Calculated properties

r2SCAN+D4 run on NdB (space group No. 166) (remark: 4f moments left out) finished: net spin moment = 0.00 Bohr magnetons per atom
r2SCAN+rVV10 run on GdSiI (space group No. 164) finished: D_calc = 6.22 g/cm3, ΔE vs. competing phases = -32 meV atom⁻¹, cohesive energy E_c = 4.68 eV per atom, total density of states (TDOS) at E_F = 0.26 per eV per atom
r2SCAN meta-GGA run on double perovskite Ba2LuNbO6 finished: net spin moment = 0.00 Bohr magnetons per atom
r2SCAN meta-GGA run on TaNb4B6 (space group No. 38) finished: enthalpy of formation = -0.85 eV per atom
HSE06+D3 run on Li2BaSnTe4 (space group No. 121) finished: calculated minimum direct band gap = 1.15 eV, calculated band gap in the presence of spin-orbit coupling = 1.14 eV, D_calc = 5.21 g/cm3, ΔE vs. competing phases = 26 meV atom⁻¹
r2SCAN meta-GGA run on HfOS (space group P213), (111) surface finished: specific surface energy = 0.90 J m-2
r2SCAN meta-GGA run on TaCo2B2 (space group I4/mmm), (103) surface, no spin finished: specific surface energy = 3.18 J m-2
r2SCAN meta-GGA run on Ni6Si2B (space group No. 189) finished: cell volume per atom = 10.0 Å^3/atom [experimental value: volume 10.38 Å³/atom (diffraction)]